First-principles data

According to LAK, Ba2CoO2S2Zn in P3m1, no. 156 ((0001) in-plane biaxial strain of +1.2%) has a net magnetization of 0.4 μB/atom. According to WC, MnNi12Pt3 in P4/mmm, no. 123 has a net magnetization of 0.7 μB/atom. According to DFT (r2SCAN), HHoS in P-6m2, no. 187 (cell parameters taken from HoSeH) has a net magnetization of 1.3 μB/atom. According to DFT (LDA), AlC2Ta2Ti3 in P3m1, no. 156 (cell parameters taken from Zr3Ta2AlC2) has a net magnetization of 0.0 μB/atom. According to DFT-PBEsol, Cu4MoNi3 in P-4m2, no. 115 has a net magnetization of 0.0 μB/atom. At the r²SCAN+rVV10 level, CoMnO2F2 in Cmmm (remark: not the ground state) shows a net magnetization of 1.1 μB/atom. At the DFT (LDA) level, AgBa4NiO8 in Cmmm, no. 65 (+2% axial strain in the [100] direction) shows a net magnetization of 0.1 μB/atom. At the DFT (r2SCAN) level, CoCu2I4 in Fmm2, no. 42 ((001) in-plane biaxial strain of +1.5%) shows a net magnetization of 0.0 μB/atom. At the DFT (r2SCAN) level, FePtRh in P4/nmm, no. 129 shows a net magnetization of 1.2 μB/atom. According to DFT (r2SCAN), Fe5Ni3 in I4/mmm, no. 139 has a net magnetization of 2.1 μB/atom. Measurements on Fe0.625Ni0.375 (alloy) find a saturation moment per atom of 1.914 μB (2 K, mean moment, mainly fcc). According to DFT (LDA), Au4Cr in I4/m, no. 87 (UUD spin structure) has a net magnetization of 0.2 μB/atom. According to HISS, ordered MoZrS2.5Te1.5 in P3m1, no. 156 (cell parameters taken from Mo2W2S5Te3) has a net magnetization of 0.1 μB/atom. At the v2-sregTM level, L21 AlCo2Mn ((110) in-plane biaxial strain of -1.6%) shows a net magnetization of 1.0 μB/atom. Experimentally, unstrained AlCo2Mn (Fm-3m) has a saturation moment per atom of 1.002 μB (polycrystal, 4.2 K, magnetisation at 70 kOe). At the hybrid DFT (HSE06) level, Ag4BiNi4 in I4/mmm, no. 139 shows a net magnetization of 0.5 μB/atom. At the DFT-PBEsol level, LiCrTe2 in P-3m1 (spins parallel) shows a net magnetization of 0.8 μB/atom. At the DFT-PBEsol level, Zr4Ir4FeCoNi2Al4 in I-42m shows a net magnetization of 0.1 μB/atom.